Calculated properties

According to DFT (r2SCAN), Ti<sub>10</sub>SrBa<sub>9</sub>O<sub>30</sub> in No. 75 has an a of 8.867 Å and a lattice constant c of 8.185 Å. At the r2SCAN0 level, hexagonal InSc<sub>3</sub> shows an a of 6.389 Å and a lattice constant c of 5.226 Å. Experimentally, it has a = 6.42, c = 5.18 Å (X-ray diffraction). At the MACE-MPA-0 (a learned potential that was trained on PBE), at its own relaxed structure and not DFT's level, B2 RhSc shows an E<sub>f</sub> of -1.02 eV per atom. Experimentally, it has a formation enthalpy of -189 kJ/mol, or -0.9794 eV/atom (powder, direct synthesis calorimetry). According to MS2, Magnéli phase tetravanadium heptoxide has an E<sub>f</sub> of -2.57 eV per atom. As measured, V4O7 (P-1) has a formation enthalpy of -631 kcal/mol (298 K). According to DFT (LDA), stannite-type copper zinc germanium selenide has an a of 5.497 Å and a lattice constant c of 10.961 Å. Experimentally, it has a = 5.61 Å (reported as stannite, Cu/Zn disorder likely, X-ray diffraction). At the BLYP level, cubic Laves phase V<sub>2</sub>Hf (remark: from a calculation that gave no moduli) shows an elastic stiffness constant C<sub>11</sub> of 136 GPa, an elastic stiffness constant C<sub>12</sub> of 137 GPa, an elastic stiffness constant C<sub>13</sub> of 137 GPa, an elastic stiffness constant C<sub>33</sub> of 136 GPa, an elastic stiffness constant C<sub>44</sub> of -0.6 GPa and an elastic stiffness constant C<sub>66</sub> of -0.6 GPa. Experiment gives it a C11 of 128 GPa (Laves C15, 200 K), a C12 of 102 GPa (Laves C15, 200 K) and a C44 of 17 GPa (Laves C15, 200 K). At the BLYP level, β-silver molybdate shows a computed E<sub>gap</sub> of 1.98 eV. As measured, it has an optical gap of 3.38 eV (the highest of five samples, the lowest being 3.30 eV, at an unstated temperature, by diffuse reflectance, on a powder). According to r2SCAN0, FeSi-type osmium monosilicide in No. 198 has a computed lowest direct bandgap of 1.98 eV. Measurements on OsSi (P213) find a band gap of 0.34 eV (cubic). According to DFT (PBEsol), cubic perovskite thallium manganese chloride in No. 221 has an incompressibility of 40 GPa. At the DFT (LDA) level, rhombohedral silver tantalate in No. 161 shows a cell volume per atom of 11.6 Å³/atom. In experiments on AgTaO3 (R3c), the volume is 12.10 Å³/atom (diffraction). According to DFT (r2SCAN), ottemannite Sn2S3 in Pnma has a computed lowest direct bandgap of 1.10 eV. According to optB86b-vdW, marcasite-type osmium diphosphide has an E<sub>f</sub> of -0.54 eV per atom. Experimentally, it has a formation enthalpy of -31.5 kcal/mol (298 K). At the r2SCAN0 level, alpha′-V<sub>2</sub>NaO<sub>5</sub> shows a cell volume per atom of 11.9 Å³/atom. In experiments on it, the volume is 12.12 Å³/atom (diffraction). According to PET-MAD, Reuss's bound at 300 K, on a structure that the potential relaxed and DFT didn't, orthorhombic calcium metagermanate perovskite has an incompressibility of 184 GPa. Experimentally, it has a bulk modulus of 194 GPa (orthorhombic perovskite, single crystal, high-pressure single-crystal X-ray diffraction). According to rev-vdW-DF2, GGG (gadolinium gallium garnet) has a computed lowest direct bandgap of 3.21 eV. Measurements on it find a band gap of 5.66 eV (single crystal, spectroscopic ellipsometry and transmittance). At the vdW-DF-cx level, Ti2AlC MAX phase in P63/mmc shows a longitudinal wave velocity v<sub>l</sub> of 8.61 km/s, a transverse sound speed c<sub>T</sub> of 5.39 km/s and a Debye characteristic temperature of 739 K. As measured, it has a longitudinal speed of sound of 8.59 km/s (polycrystal, resonant ultrasound spectroscopy), a transverse speed of sound of 5400 m/s (211 MAX phase) and a Debye temperature of 732 K (211 MAX phase, from elastic constants).